Computed values

NpSe3 in P21/m by rVV10 → unit-cell parameter a 5.710 Å, cell length b 4.132 Å, c-axis length 9.447 Å, ρ_calc 7.115 g cm⁻³, average nearest-neighbor distance ⟨dNN⟩ 2.659 Å, β angle of the conventional unit cell 96.97 deg; vs lab value: a = 5.592, b = 4.002, c = 9.422 Å (single crystal, 100 K, single-crystal X-ray diffraction, on the paper's own axes)
YAlGeO5 in Pbam, In substituting for Al, 1 in 4 by DFT-r2SCAN → calculated widest gap in the density of states around EF 4.143 eV, calculated occupied-unoccupied gap 4.143 eV
BaNiGa2 in R-3m, rhombohedral, (11-20) surface, 4.1 Å thick film by r²SCAN+SOC → work function 3.05 eV
TaAl in I41/amd, (001) surface, 10.7 Å film by r²SCAN+SOC (remark: doubtful: it includes the strain energy of another functional's geometry) → surface energy γ 1.98 J/m^2
YbIn3 in Pm-3m, cubic, (111) surface, 7.9 Å thick film by HISS (remark: doubtful: it includes the strain energy of another functional's geometry) → surface energy γ 0.68 J/m^2
ordered MgS0.5Se0.5 in Pmmn, orthorhombic, (010) surface, 10.6 Å thick film by DFT-PBEsol → average nearest-neighbor distance ⟨dNN⟩ 2.597 Å, extent of the slab's atomic coordinates along the surface normal 8.330 Å, closest atom–atom distance 2.522 Å
Ba2Pt2In in C2/c, (010) surface, 9.3 Å film by DFT-HSE06 → DOS near EF (about ±0.2 eV) 0.425 states/eV per atom
A15 V3Si by DFT-r2SCAN → mean atomic volume 12.8 A^3/atom; vs lab value: volume 13.24 Å³/atom (diffraction)